Computed values

crystal; space group; case; method; mean atomic volume [Å³/atom]; experiment
Ge5SnS5Se; P3m1; pressurized to 4.5 GPa; PBEsol; 18.9; -
Zn2Cd2S3Se; Pmm2; -; MACE-MPA-0 (machine-learned potential); 23.9; -
hafnium iron boride (Hf2Fe6B); Fm-3m; -; PBEsol; 11.7; -
cobalt nitride (CoN); Fm-3m; -; r2SCAN; 7.9; -
La-Pd-Al compound LaPd4Al3; C2/m; -1% biaxial strain parallel to (0001); PET-OMat-S (machine-learned potential); 17.8; -
Rh-Cu compound RhCu7; Fm-3m; -; LDA; 11.3; -
Ag-Cu-Al compound Ag4Cu3Al; I4/mmm; +1.2% strain applied along the [001] axis; PBEsol; 14.5; -
Ta-Rh compound TaRh; Pmma; -; N12; 15.5; -
Ta-Ni compound TaNi7; Fm-3m; -; SevenNet-0 (machine-learned potential); 11.7; -
lead oxide (PbO2); Fm-3m; pressurized to 4.5 GPa; vdW-DF2; 13.7; PbO2 (P42/mnm) at ambient pressure: volume 13.87 Å³/atom (diffraction)
ScFeBC; P4/nmm; -; MACE-MPA-0 (machine-learned potential); 10.9; -
SrCaTi4O10; P1; -3% biaxial strain in the (100) plane; PBEsol; 12.4; -